Computed values

Within LDA, 1T-HfSe2 (space group P-3m1) is found to have a calculated minimum direct band gap of 1.405 eV. Experimentally, HfSe2 (P-3m1) has a smallest direct gap of 2.02 eV (1T, reflectivity).

Within GGA-PBEsol, Sr4N2HBr (space group R-3m) is found to have an electron effective mass m* of 0.78 m₀.

Within revTPSS, HfPtPdZn (space group I-4m2, no. 119) (remark: doubtful: it includes the strain energy of another functional's geometry) is found to have a formation energy from the elements of -0.8 eV atom⁻¹.

Within RPA@r²SCAN, cobalt metaphosphate (space group P-31m, no. 162) (remark: not the ground state) is found to have a formation energy from the elements of -1.9 eV atom⁻¹.

Within DD-RSH-CAM, HfTi2SiC4 (space group P3m1) (+1.6% biaxial strain in the (0001) plane, other dimensions held) is found to have a calculated minimum direct band gap of 1.534 eV.

Ti2Pt (space group C2/m, no. 12) was studied in SOGGA, where its average volume per atom equals 15 Å³ per atom.

SrCu2O4 (space group I41/a, no. 88) was studied in GGA-PBEsol, where its formation energy from the elements equals -1.3 eV atom⁻¹.

lutetium monosilicide (space group Cmcm, no. 63) (fixed HfSi cell) was studied in WC, where its density of states within about 0.2 eV of the Fermi energy equals 0.577 states/eV per atom.

Within rVV10, La2CCl2 (space group P-3m1) is found to have a calculated density of 4.563 g/cm3, an average distance from each atom to its closest neighbor of 2.830 angstrom, an a of 4.038 angstrom, a c-axis length of 9.294 angstrom and an average distance from the La site to its 6 nearest neighbors of 2.848 angstrom.

Within DD-RSH-CAM+SOC, ottemannite tin sesquisulfide ((001) in-plane biaxial strain of -1.5%, no out-of-plane cell relaxation) is found to have a calculated minimum direct band gap of 1.362 eV.

Within HSE12s, full-Heusler MnCo2Al ((001)-plane biaxial strain: +0.8%) is found to have a density of states within about 0.2 eV of the Fermi energy of 0.252 states/eV per atom, a spin polarization near the Fermi level of -6.03 % and a maximum spin magnetic moment on a single atom of 4.282 μ_B.

KBrF2 (space group P63/mmc, no. 194) was studied in HSE06, where its calculated E_gap equals 4.4 eV.

Within HISS, HgBe3S2Se2 (space group Pmm2, no. 25) ((001)-plane biaxial strain: +1.6%) is found to have a calculated minimum direct band gap of 2.866 eV.

Within PET-OMat-S (machine-learned potential), Fe2CoPtNi2 (space group P4mm) (-2.4% biaxial strain in the (110) plane, other dimensions held) is found to have a lowest zone-center optical phonon frequency (negative if imaginary) of 89.37 cm⁻¹.

Cs2Al2P2S (space group C2/m, no. 12) ((001)-plane biaxial strain: -1%) was studied in r²SCAN, where its calculated E_gap equals 2.2 eV.

MgAuCu2 (space group I4/mmm, no. 139) was studied in r²SCAN, where its density of states within about 0.2 eV of the Fermi energy equals 0.285 states/eV per atom, its mean magnitude of the group velocity on the Fermi surface equals 11.34 10⁵ m/s, its intraband plasma frequency ωp (isotropic average) equals 8.274 eV, its in-plane Drude plasma frequency equals 7.957 eV, its Drude plasma frequency for light polarized along c equals 8.874 eV and its ρ × λ (directional average) equals 8.317 10⁻¹⁶ Ω m².